DFT results

- Sr$_{3}$GeO$_{5}$ (P$\bar{4}$3m): SevenNet-l3i5 (machine-learned potential) formation energy per atom -2.52 eV/atom
- Li2ZnSiS4 (Pmn21): DFT (PBEsol) ε$_{s}$ 7.4
- CuNiSb (P4/nmm): DFT (PBEsol) bulk resistivity at room temperature 13.5 micro-ohm cm
- AgLaZnIn2 (I-4m2): PET-MAD-S 1.6 (machine-learned potential) formation energy per atom -0.40 eV/atom
- ZrS$_{2}$Br$_{2}$ (C2/m): r²SCAN+D3(BJ)-ATM harmonic mean of the directional hole effective masses 2.625 m_0
- Cd$_{3}$S$_{2}$Se (P6$_{3}$mc): PET-MAD-S 1.6 (machine-learned potential) average lattice thermal conductivity at 300 K 6.277 W/m·K, lattice thermal conductivity κ$_{⊥}$ (normal to c) at 300 K 6.446 W/m·K, κ$_{L}$ along the c axis at 300 K 5.938 W/m·K, κ$_{l}$,avg (300 K, no isotope scattering) 6.487 W/m·K
- BaSrCdAs$_{2}$ (Cmc2$_{1}$): PET-OMat-S (machine-learned potential) (remark: without LO-TO splitting) ω$_{max}$(Γ) 166 cm-1
- PdTeSe (P2$_{1}$/c), uniaxial strain ε = +0.8% along [010]: rVV10 wavenumber of the lowest-lying optical phonon at the Brillouin zone centre (negative if imaginary) 51.88 cm-1
- MgZn$_{4}$Se$_{4}$Te (Imm2), keeping the CdZn$_{4}$Se$_{4}$Te lattice: r2SCAN meta-GGA calculated minimum vertical band gap 1.639 eV
- Ba$_{4}$CaTe$_{5}$ (I4/mmm): PET-OMat-S+D3(BJ) (machine-learned potential) volume 40.7 Å³ per atom
- Ru$_{3}$Pt (Pm$\bar{3}$m), keeping the Fe$_{3}$Pt lattice: r²SCAN+rVV10 average DOS within approximately ±0.2 eV of the Fermi level 0.865 states/eV per atom, average v$_{F}$ 6.955 10⁵ m/s
- Ta$_{2}$W$_{2}$Nb (I4mm): PET-OMAD-S (machine-learned potential) formation energy per atom -0.06 eV/atom
- TaIr$_{2}$Ga (I4/mmm): DFT (PBEsol) wavenumber of the lowest-lying optical phonon at the Brillouin zone centre (negative if imaginary) 110.9 cm-1
- Sc$_{4}$GaAlN$_{6}$ (Amm2): HSE06 hybrid DFT formation energy per atom -1.54 eV/atom
- YRu$_{2}$GeAs (I4mm): RPA@r²SCAN formation energy per atom -0.76 eV/atom
- ZrS (P4/nmm), -0.8% (110) biaxial strain: r2SCAN meta-GGA volume 17.8 Å³ per atom; vs observed: unstrained ZrS (P4/nmm): volume = 19.88 Å³/atom (diffraction)
- PdSe$_{2}$ (P2$_{1}$/c), -1% (001) biaxial strain: DFT-LDA (remark: without LO-TO splitting) ω$_{max}$(Γ) 246 cm-1; vs observed: unstrained PdSe2 (orthorhombic puckered pentagonal layered, Pbca): highest zone-centre phonon = 271.5 cm⁻¹ (300 K, Raman)
- Li$_{2}$TlAsS$_{4}$ (I$\bar{4}$2m): DFT-LDA incompressibility 37 GPa
- ZnSb$_{2}$ (Immm): PET-MAD-S 1.6 (machine-learned potential) volume 24.5 Å³ per atom
- Hf$_{2}$CuAl (Pmmm): HSE06 hybrid DFT average DOS within approximately ±0.2 eV of the Fermi level 0.519 states/eV per atom, average v$_{F}$ 5.074 10⁵ m/s
- tetragonal SiS$_{2}$ (I$\bar{4}$2d), uniaxial strain ε = +2.25% along [110]: PBEsol on HSE06 bands+SOC μ$_{n}$ (directional avg., T = 300 K) 120.4 cm²/Vs, electron mobility parallel to the applied stress at 300 K 106.6 cm²/Vs, μ$_{n}$ (⊥ stress, avg., 300 K) 127.3 cm²/Vs, μ$_{h}$ (300 K, directional average) 22.32 cm²/Vs, hole mobility along the stress direction at 300 K 21.66 cm²/Vs, 300 K mobility of holes averaged over directions perpendicular to the stress 22.65 cm²/Vs
- Rb2NaAsF6 (Fm-3m): r2SCAN meta-GGA volume 16.1 Å³ per atom
- In$_{4}$PAs$_{2}$Sb (Pmm2): PET-MAD-S 1.6 (machine-learned potential) formation energy per atom -0.32 eV/atom
- W2IrCu (I4/mmm): DFT (PBEsol) (remark: doubtful) bulk resistivity at room temperature 72.7 micro-ohm cm